Computed values

crystal & symmetry & case & observed & theory & remark & total magnetic moment per atom [μB per atom] \\
\hline
Co5AlCu & I4mm, no. 107 & cell parameters taken from Co5NiCu & - & hybrid DFT (HSE06) & - & 1.25 \\
Fe3Ni5 & R-3m, no. 166 & +0.8% equibiaxial strain in (0001) & - & DFT (r2SCAN) & - & 1.51 \\
VCrPt6 & P4/mmm & +1.5% biaxial strain in the (001) plane, other dimensions held & - & DFT (PBEsol) & - & 0.49 \\
WMn2Zn & P4/mmm & - & - & DFT (r2SCAN) & - & 1.31 \\
rutile VO2 & - & -2.25% [110] uniaxial strain & - & hybrid DFT (HSE06) & - & 0.33 \\
FePd2Zn & I4/mmm, no. 139 & ++−− spin pattern & - & DFT (r2SCAN) & - & 0.00 \\
Ta4RhFe3 & P4/mmm, no. 123 & +0.75% shear deformation between [100] and [001] & - & DFT (r2SCAN) & - & 0.52 \\
MnRu2Li & R-3m, no. 166 & at a pressure of 6 GPa & - & DFT (PBEsol) & - & 0.00 \\
CuAs2O4 & P42/mbc & - & net moment = 0.15 μB/atom (at 1.85 K, by SQUID magnetometry, on randomly oriented crystals) & DFT (LDA) & - & 0.00 \\
MnGe4S5 & I4, no. 79 & magnetic moments reversed on every other (001) plane & - & CAM-B3LYP & - & 0.00 \\
VAlO3 & P63/mmc, no. 194 & parallel magnetic moments & - & hybrid DFT (HSE06) & - & 0.40 \\
GeTiSe3 & R-3, no. 148 & - & - & r2SCAN+D3(BJ) & - & 0.10 \\
VMoFe2As4 & Pm, no. 6 & - & - & hybrid DFT (HSE06) & - & 0.85 \\
Fe5Si2Ge & I4/mmm, no. 139 & - & - & DFT (r2SCAN) & - & 0.50 \\
VSnO4 & Pmc21, no. 26 & - & - & hybrid DFT (HSE06) & - & 0.17 \\
BaCu3O4 & Cmmm, no. 65 & -2.25% [100] uniaxial strain & - & hybrid DFT (HSE06) & doubtful & 0.12 \\
Sr2FeCuO4 & C2/m, no. 12 & at a pressure of 1.5 GPa & - & hybrid DFT (HSE06) & - & 0.00 \\
WNi7 & Fm-3m, no. 225 & +2.4% strain along the [111] axis, no transverse cell relaxation & - & DFT (LDA) & doubtful & 0.00 \\
Cr2Pd3Ir3 & Fmmm & - & - & DFT (PBEsol) & - & 0.43 \\
ScFe2CoC & P4/mmm & - & - & rVV10 & doubtful: the result may owe much to the strain of another method's geometry & 0.39 \\
Mn6S4SeTe & Cm, no. 8 & - & - & DFT (LDA) & not the ground state & 2.43 \\
Cs2RuCl5Br & I4mm, no. 107 & -0.75% [100] uniaxial strain & - & DFT (r2SCAN) & - & 0.22 \\
Fe2PtB2 & P4/mbm, no. 127 & - & - & DFT (PBEsol) & - & 0.76 \\
Fe6AlSnC2 & P4/mmm, no. 123 & ordered P4/mmm structure with 67% unlike-atom pairs & - & DFT (r2SCAN) & - & 1.15 \\
IrNi5CuAg & Immm, no. 71 & - & - & DFT (PBEsol) & - & 0.16 \\
FeRh4AuGa2 & P4/mmm, no. 123 & +3% equibiaxial strain in (001) & - & hybrid DFT (HSE06) & - & 0.66 \\
WCo2Rh & I4/mmm, no. 139 & at a pressure of 5 GPa & - & DFT (LDA) & - & 0.00 \\
NiO & Fm-3m, no. 225 & ε_biax = +1.6% in the (001) plane, all other strains zero & - & DFT (PBEsol) & not the ground state & 0.65 \\
Ir2Co3AgNi2Al8 & Amm2, no. 38 & cell parameters taken from Ir2AgPt3Ni2Al8 & - & DFT (r2SCAN) & - & 0.25 \\
BaVBr6 & R-3 & - & - & LDA+U & - & 0.12 \\
VReSe2Te2 & P-6m2, no. 187 & cell parameters taken from MoReSe2Te2 & - & DFT (r2SCAN) & - & 0.27 \\
TiMnCo4Si2 & P4/nmm & - & - & DFT (PBEsol) & - & 0.87 \\